With DFT-LDA, we obtain for Sr4SSe3 (Cmmm) a theoretical band gap of 2.33 eV.
Calculations on an orthorhombic PtGeTe(010) slab (Pca2_1) (film thickness 12.6 Å) with HSE06 hybrid DFT yield a theoretical band gap of 0.26 eV.
With HSEsol, we obtain for tetragonal HgP2 (P4_32_12) a theoretical band gap of 1.87 eV.
With HISS, we obtain for a tetragonal CaMnRuSi2(100) slab (I-4m2) (film thickness 7.9 Å) a theoretical band gap of 0.00 eV.
Calculations on a tetragonal Mg2Y3Ag(110) slab (P4/mmm) (film thickness 5.2 Å) with DFT (PBEsol) yield a theoretical band gap of 0.00 eV.
Calculations on a trigonal Au6GeBi2(0001) slab (P-3m1) (film thickness 12.3 Å) with MVS yield a theoretical band gap of 0.00 eV.
Calculations on orthorhombic Ca2BiAsO6 (Cmc2_1) with HSE06 hybrid DFT yield a theoretical band gap of 4.49 eV.
With HSE06 hybrid DFT, we obtain for the (11-20) surface of LiReO3 (R3c) (7.6 Å film) a theoretical band gap of 0.00 eV.
Calculations on monoclinic MnBSi (P2_1/m) with mBEEF yield a theoretical band gap of 0.00 eV.
With HSE06 hybrid DFT, we obtain for the (100) surface of Ni2Si (P4/nmm) (8.5 Å film) a theoretical band gap of 0.00 eV. In experiments on bulk Ni2Si (Pnma), the band gap is 0 eV (metallic, no gap).
With HSE06 hybrid DFT, we obtain for CoGe2 (I4/mcm) a theoretical band gap of 0.00 eV. Experimentally, CoGe2 (phase not stated) has a band gap of 0 eV (metallic, no gap).
Calculations on orthorhombic Rb2IBrF2 (Cmcm) with HSEsol yield a theoretical band gap of 3.01 eV.
Calculations on the (100) surface of HfNiSi2 (P4/nmm) (3.7 Å film) with HSE06 hybrid DFT yield a theoretical band gap of 0.00 eV.
Calculations on monoclinic Li2Hf3ZrN6 (Cm) with GW (G₀W₀@PBEsol) yield a theoretical band gap of 2.61 eV.
Calculations on a trigonal Sc3AgIn2(10-10) slab (P-3m1) (film thickness 8.5 Å) with HSEsol yield a theoretical band gap of 0.00 eV.
With AM05, we obtain for orthorhombic BaYAgSSe2 (Cmcm) a theoretical band gap of 1.36 eV.
With HSE06 hybrid DFT, we obtain for a hexagonal FrPbCO3F(11-20) slab (P-6m2) (film thickness 5.4 Å) a theoretical band gap of 4.85 eV.
With HSE06 hybrid DFT, we obtain for a tetragonal Ta2Nb(100) slab (I4/mmm) (film thickness 6.6 Å) a theoretical band gap of 0.00 eV.
Calculations on tetragonal Hf2Ti2BiSb (I4mm) with DFT (PBEsol) yield a theoretical band gap of 0.00 eV.
Calculations on the (11-20) surface of NiCu3 (P-6m2) (6.2 Å film) with DFT-LDA yield a theoretical band gap of 0.00 eV. When bulk Cu0.75Ni0.25 (alloy, Fm-3m) is measured, the band gap is 0 eV (metallic, no gap).
With r2SCAN meta-GGA, we obtain for the (101) surface of bct Sn (I4/mmm) (7.7 Å film) a theoretical band gap of 0.00 eV. Experimentally, bulk Sn (Fd-3m) has a band gap of 0 eV (at an unstated temperature).
With r2SCAN meta-GGA, we obtain for a (10-11) slab of Ni2AuIn4 (about 7 Å thick, orientation given in the ordered crystal's axes, with tin in place of the outermost indium) a theoretical band gap of 0.00 eV.
With HSE06+D3, we obtain for triclinic Mo2S3Se (P1) a theoretical band gap of 1.51 eV. Experimentally, Mo2S3Se (alloy, P63/mmc) has an optical gap of 1.79 eV (1 layer, photoluminescence).
With DFT (PBEsol), we obtain for monoclinic MgHgCd6S4Se4 (Pm) a theoretical band gap of 0.57 eV.
Calculations on the (010) surface of GaAl3P2Sb2 (Cm) (4.1 Å film) with HISS yield a theoretical band gap of 2.57 eV.
With HSE06 hybrid DFT, we obtain for orthorhombic BeCd2SeTe2 (Imm2) a theoretical band gap of 1.70 eV.
Calculations on triclinic PdSeI2 (P-1) with MGGAC yield a theoretical band gap of 0.52 eV.
Calculations on tetragonal BaIr8P4 (I4/m) with HSE06 hybrid DFT yield a theoretical band gap of 0.00 eV.
Calculations on a rhombohedral RbTlI2(11-20) slab (R3m) (film thickness 7.4 Å) with HSE06 hybrid DFT yield a theoretical band gap of 3.48 eV.
With HSE06 hybrid DFT, we obtain for a μ-Ta6Ni7(10-11) slab (film thickness 12.3 Å) a theoretical band gap of 0.00 eV.
With HSE06 hybrid DFT, we obtain for the (101) surface of Ti2V2Mn (I4/mmm) (11.8 Å film) a theoretical band gap of 0.00 eV.
Calculations on monoclinic SrLaAgSe3 (P2_1/m) with HISS+SOC yield a theoretical band gap of 2.21 eV.